Simulation summary

GGA-PBEsol run on Cs2TaBr6 [Fm-3m] finished: lowest optical phonon at the zone centre (negative if imaginary) = 39.44 cm⁻¹
GGA-PBEsol run on alpha-tellurium(IV) oxide, under uniaxial strain of -1% in the [001] direction finished: volume = 14.4 Å³/atom [measured: unstrained TeO2 (P41212): volume 14.66 Å³/atom (diffraction)]
GGA-PBEsol run on Fe4Pt3Ni [Pmmm] finished: density of states within about 0.2 eV of the Fermi level = 0.694 states/eV per atom, spin polarisation near the Fermi level = -31.40 %, largest spin moment on one atom = 2.836 μB, magnetocrystalline anisotropy (positive for an easy axis) = -0.681 meV/atom, magnetocrystalline anisotropy per volume (positive for an easy axis) = -8.537 MJ/m³, orbital moment of the most magnetic element = 0.058 μB
r²SCAN run on ytterbium monoarsenide (YbAs) [Fm-3m] (remark: without LO-TO splitting) finished: highest zone-center phonon = 169 cm-1
PET-OMAD-S (machine-learned potential) run on TaNbVN3 [P3m1], +0.5% biaxial strain in the (0001) plane finished: volume = 10.0 Å³/atom
r²SCAN run on CuGaCl3Br [P1] finished: volume = 26.3 Å³/atom
GGA-PBEsol run on Fe2As2O7 [P21/c], same cell size and shape as Fe2P2O7 finished: magnetic moment = 0.73 μB/atom
PET-OMat-S (machine-learned potential) run on Au2Al2C3 [R3m], under 1.5 GPa finished: volume = 13.5 Å³/atom